DFT results

Task: estimate the DFT-PBE result for ordered CuCoAs$_{0.5}$Sb$_{0.5}$ [P4mm, No. 99] (uniaxial strain ε = -0.75% along [110]).
Answer: a 3.853 Å, unit-cell parameter c 5.870 Å, ρ 8.417 g/cm3, nearest-neighbor distance averaged over all atoms 2.479 Å, minimum distance from Cu to its nearest neighbors 2.532 Å and longest Cu bond length in the first coordination shell 2.744 Å

Task: estimate the DFT-PBE result for LiGeNbO$_{5}$ [Pnma, No. 62] (uniaxial strain ε = -0.5% along [100]).
Answer: a 7.820 Å, cell length b 6.775 Å, unit-cell parameter c 7.620 Å, ρ 4.154 g/cm3, nearest-neighbor distance averaged over all atoms 1.811 Å and minimum distance from O to its nearest neighbors 1.760 Å
When LiGeNbO5 (Pnma) is measured, a = 7.75, b = 6.713, c = 7.522 Å (on the paper's own axes).

Q: What does DFT-r2SCAN give for tungsten molybdenum nitride (WMo$_{2}$N$_{3}$) [Cmc2$_{1}$, No. 36] (under 10 GPa)?
A: The a is 2.817 Å, the cell length b is 14.67 Å, the unit-cell parameter c is 5.685 Å, the ρ is 11.81 g/cm3, the nearest-neighbor distance averaged over all atoms is 2.150 Å and the minimum distance from N to its nearest neighbors is 2.139 Å.

Task: estimate the DFT-PBE result for iron cobalt boride (Fe$_{3}$CoB$_{2}$) [Fmm2, No. 42] (uniaxial strain ε = +2.4% along [010]).
Answer: a 4.185 Å, cell length b 7.255 Å, unit-cell parameter c 7.110 Å, ρ 7.633 g/cm3, nearest-neighbor distance averaged over all atoms 2.140 Å and minimum distance from Co to its nearest neighbors 2.171 Å

Task: estimate the DFT-PBE result for fcc ruthenium metal.
Answer: a 3.807 Å, ρ 12.17 g/cm3 and nearest-neighbor distance averaged over all atoms 2.692 Å
Experimentally, Ru (hcp, P63/mmc) has a density of 12.3 g/cm³ (300 K).

Task: estimate the PBE+D3(BJ) result for ordered In$_{0.5}$Ga$_{0.5}$S [P$\bar{6}$m2, No. 187].
Answer: a 3.733 Å, unit-cell parameter c 15.83 Å, ρ 4.324 g/cm3, nearest-neighbor distance averaged over all atoms 2.445 Å, minimum distance from Ga to its nearest neighbors 2.391 Å and longest Ga bond length in the first coordination shell 2.459 Å

Q: What does PBE+D3(BJ) give for 2H-WSe2 [P63/mmc] (+1.6% uniaxial strain along [1-100])?
A: The a is 3.315 Å, the unit-cell parameter c is 12.74 Å, the ρ is 9.452 g/cm3, the nearest-neighbor distance averaged over all atoms is 2.534 Å, the minimum distance from W to its nearest neighbors is 2.534 Å and the longest W bond length in the first coordination shell is 2.546 Å.
Experiment gives unstrained WSe2 (2H, P63/mmc) a = 3.282, c = 12.937 Å. Experiment gives unstrained WSe2 (hexagonal, P63/mmc) a density of 9 g/cm³.

Task: estimate the DFT-PBE result for titanium tungsten nitride (TiWN) [P3m1, No. 156] (uniaxial strain ε = +1.5% along [0001]).
Answer: a 2.993 Å, unit-cell parameter c 4.777 Å, ρ 11.01 g/cm3, nearest-neighbor distance averaged over all atoms 2.100 Å, minimum distance from Ti to its nearest neighbors 2.081 Å and longest Ti bond length in the first coordination shell 2.081 Å